{"formula": "KCd2InSe4", "sg": "I-42m", "case": "+2% biaxial strain in the (001) plane", "xc": "HSE06", "remark": "doubtful: it relaxed to a cell whose proportions differ from the given one's by over 8%", "lowest zone-centre optic mode frequency (negative when imaginary) [1/cm]": 43.80}
{"formula": "hexagonal CuNiSb2Sr2", "sg": "P-6m2, No. 187", "xc": "PBEsol", "remark": "doubtful", "c-axis Drude plasma frequency [eV]": 0.684, "ρλ along the c-axis [10⁻¹⁶ Ω m²]": 143.8}
{"formula": "cubic gallium tantalate", "sg": "F-43m, No. 216", "xc": "PBEsol", "D_calc [g/cc]": 3.479, "average distance from each atom to its closest neighbor [Å]": 1.821, "unit-cell parameter a [Å]": 8.438, "mean bond length between the Ta site and its 4 nearest neighbours [Å]": 1.836}
{"formula": "monoclinic Ga2Na2S3Se", "sg": "C2, No. 5", "xc": "PBEsol", "volume [Å^3/atom]": 23.3}
{"formula": "tetragonal F2Ra2Te", "sg": "I4/mmm, No. 139", "xc": "r²SCAN+rVV10", "volume [Å^3/atom]": 28.6}
{"formula": "monoclinic aluminum sulfide", "sg": "Cc, No. 9", "xc": "HSE06", "volume [Å^3/atom]": 22.1}
{"formula": "trigonal Ga3InP4", "sg": "P3m1, No. 156", "case": "ε_biax = -2.4% in the (10-10) plane", "xc": "r²SCAN0", "calculated smallest direct gap [eV]": 2.325, "E_strain [meV per atom]": 15.15, "mean in-plane normal stress in the tension-positive convention [GPa]": -4.867}
{"formula": "tetragonal BaBi2Mg2", "sg": "I4/mmm, No. 139", "xc": "MVS", "hole effective mass mh* harmonically averaged over directions [m_0]": 0.349}
{"formula": "tetragonal AuTiZr2", "sg": "P4/mmm, No. 123", "case": "lattice fixed to that of Zr2TiCu", "xc": "WC+SOC", "calculated bandgap [eV]": 0.00}
{"formula": "rhombohedral BiNaO6Ti2", "sg": "R3, No. 146", "xc": "r2SCAN", "static dielectric constant κ": 78.6, "measured": "Bi0.5Na0.5TiO3 (alloy, rhombohedral perovskite, R3c): static permittivity 525 (ceramic, at 1 MHz)"}
{"formula": "Li2SnGeSe4", "sg": "Cm", "xc": "SevenNet-l3i5 (machine-learned potential)", "maximum zone-centre phonon frequency ω_max of the modelled cell [1/cm]": 308.1}
{"formula": "cubic SnSr2", "sg": "Fm-3m, No. 225", "xc": "PET-OMAD-S (machine-learned potential)", "formation energy [eV/atom]": -0.61}
{"formula": "rhombohedral SSe2Te2Zn5", "sg": "R3m, No. 160", "xc": "PBEsol", "remark": "doubtful", "κph ∥ c at 300 K [W m-1 K-1]": 6.341}
{"formula": "orthorhombic C2MoN2Ti3", "sg": "Cmmm, No. 65", "xc": "MACE-MPA-0 (machine-learned potential)", "compression modulus [GPa]": 309}
{"formula": "TiMnCoSn", "sg": "F-43m", "xc": "r²SCAN+rVV10", "volume [Å^3/atom]": 13.5}
{"formula": "Cd3HgZn2Te6", "sg": "Cm", "xc": "PBEsol", "compression modulus [GPa]": 44}
{"formula": "orthorhombic Al2Co2GeSi", "sg": "Imma, No. 74", "xc": "r²SCAN+rVV10", "electronic density of states near the Fermi level (within about 0.4 eV) [states/eV per atom]": 0.338, "spin polarization near the Fermi level [%]": 26.28, "highest spin magnetic moment among all atomic sites [μB]": 0.611}
{"formula": "Al2B6N5P3", "sg": "P3m1", "case": "-1.5% biaxial strain in the (0001) plane", "xc": "r2SCAN", "E_strain [meV per atom]": 7.674, "mean in-plane normal stress in the tension-positive convention [GPa]": -8.675}
{"formula": "tetragonal NiPd2Ti", "sg": "P4/mmm, No. 123", "case": "pressure: 6 GPa", "xc": "r2SCAN", "volume change [%]": -2.751}
{"formula": "tetragonal CoGe2Ni4PdPt2Si2", "sg": "I4mm, No. 107", "xc": "r2SCAN", "formation energy [eV/atom]": -0.44}
{"formula": "BaAl2O4", "sg": "Ama2", "xc": "r2SCAN", "static dielectric constant κ": 9.8}
{"formula": "Mg2Y2Au2AgZn", "sg": "P-4m2", "xc": "HSE06", "calculated bandgap [eV]": 0.00}
{"formula": "orthorhombic CoCrNb", "sg": "Imma, No. 74", "case": "pressure: 3 GPa", "xc": "r2SCAN", "unit-cell parameter a [Å]": 4.648, "length of lattice vector b [Å]": 4.897, "unit-cell edge length c [Å]": 6.789, "D_calc [g/cc]": 8.763, "average distance from each atom to its closest neighbor [Å]": 2.491, "min. Cr–1NN distance [Å]": 2.324}
{"formula": "hexagonal HgSnYb", "sg": "P63mc, No. 186", "case": "+2% equibiaxial strain in (0001), other strain components zero", "xc": "r2SCAN", "E_strain [meV per atom]": 9.223, "mean in-plane normal stress in the tension-positive convention [GPa]": 2.708}
{"formula": "Pt3Si", "sg": "I4/mcm", "xc": "optPBE-vdW", "calculated bandgap [eV]": 0.00}
{"formula": "trigonal Au2La2PSb", "sg": "P3m1, No. 156", "xc": "PBEsol", "compression modulus [GPa]": 88}
{"formula": "cubic hafnium disulfide", "sg": "Fd-3m, No. 227", "xc": "r2SCAN", "lowest zone-centre optic mode frequency (negative when imaginary) [1/cm]": 51.48, "average lattice thermal conductivity at 300 K [W m-1 K-1]": 5.031, "κl,avg (300 K, no isotope scattering) [W m-1 K-1]": 5.049}
{"formula": "rhombohedral zirconium disulfide", "sg": "R-3m, No. 166", "case": "ε_biax = -3% in the (0001) plane", "xc": "evGW0@r²SCAN", "calculated bandgap [eV]": 1.51, "measured": "unstrained ZrS2 (P-3m1): band gap 1.78 eV (single crystal, optical absorption)"}
{"formula": "trigonal LaO6TaTi", "sg": "P-31c, No. 163", "case": "ε_biax = -0.5% in the (0001) plane", "xc": "HSE06", "calculated smallest direct gap [eV]": 5.300}
{"formula": "orthorhombic Al3RhTiW", "sg": "Amm2, No. 38", "xc": "r²SCAN+SOC", "remark": "doubtful: it includes the strain energy of another functional's geometry", "formation energy [eV/atom]": -0.46}
{"formula": "ScSbSe", "sg": "P4/nmm", "case": "+1.5% uniaxial strain along [001]", "xc": "PBEsol", "calculated bandgap [eV]": 0.00}
{"formula": "triclinic Cd2Mg4Se5Te", "sg": "P1, No. 1", "xc": "SevenNet-0 (machine-learned potential)", "compression modulus [GPa]": 42}